Simulation summary

TlPd3 (space group I4/mmm) (on the lattice of NbPd3) was studied in GGA-PBEsol, where its theoretical band gap equals 0.00 eV. Within PBE0@PBE, PbFCl-type LaSF (+3% biaxial (001) strain at constant perpendicular cell length) is found to have a theoretical band gap of 3.41 eV. In the lab, unstrained LaSF (tetragonal, PbFCl type, P4/nmm) shows an optical gap of 3.0 eV (diffuse reflectance). rock-salt RbF was studied in r²SCAN, where its theoretical band gap equals 6.42 eV. Experimentally, it has a band gap of 10.3 eV (rock salt, mostly low-temperature values). In1 P1 ((111) biaxial strain, ε = +0.75%) was studied in GW (G0W0@PBE), where its theoretical band gap equals 1.04 eV. Measurements on unstrained In1 P1 (zinc blende, F-43m) find a band gap of 1.34 eV (300 K). Within PBE+D3(BJ), zinc-blende BN (ε_[110] = -2%, uniaxial) is found to have a theoretical band gap of 4.28 eV. In experiments on unstrained BN (cubic, F-43m), the band gap is 6.36 eV (indirect). Within GGA-PBE, alpha-Zr (ε_[11-20] = +1.2%, uniaxial) is found to have a theoretical band gap of 0.00 eV. In the lab, unstrained Zr (hexagonal, P63/mmc) shows a band gap of 0 eV (a metal, no gap). Within r²SCAN, Ca1 Cd2 Sb2 (space group P-3m1) is found to have a theoretical band gap of 0.50 eV. LiF (space group Fm-3m) was studied in GW (G0W0@PBEsol), where its theoretical band gap equals 13.63 eV. In the lab, LiF (Fm-3m) shows a band gap of 14.2 eV. rock-salt CaS (space group Fm-3m) (-2% uniaxial strain along [001]) was studied in PBE+D4, where its theoretical band gap equals 2.26 eV. In experiments on unstrained CaS (Fm-3m), the band gap is 4.43 eV. Ba1 Zn1 (space group Pm-3m) (same cell size and shape as BaCd) was studied in GGA-PBEsol, where its theoretical band gap equals 0.00 eV. Zr2N2S (space group P-3m1) (+2% biaxial strain in the (0001) plane, other dimensions held) was studied in HSE, where its theoretical band gap equals 1.49 eV. Measurements on Zr2N2S (P63/mmc) find an optical gap of 2.9 eV (film, nanostructure, 99 nm, ellipsometry). Within r²SCAN, C2 Nb1 Si1 (space group P-4m2) is found to have a theoretical band gap of 0.00 eV. Within GW (G0W0@PBE), rock-salt SrO (space group Fm-3m) is found to have a theoretical band gap of 4.90 eV. As measured, it has a band gap of 5.8 eV. Within PBE0, Al1 As1 B1 N1 (space group R3m) (+2.4% biaxial (10-10) strain at constant perpendicular cell length) is found to have a theoretical band gap of 1.62 eV. Within B3PW91, B1 Ga1 P1 Sb1 (space group P3m1) ((0001) biaxial strain, ε = +1%) is found to have a theoretical band gap of 1.76 eV. Within GGA-PBE, ScInAl2N4 (space group P4mm) is found to have a theoretical band gap of 0.59 eV.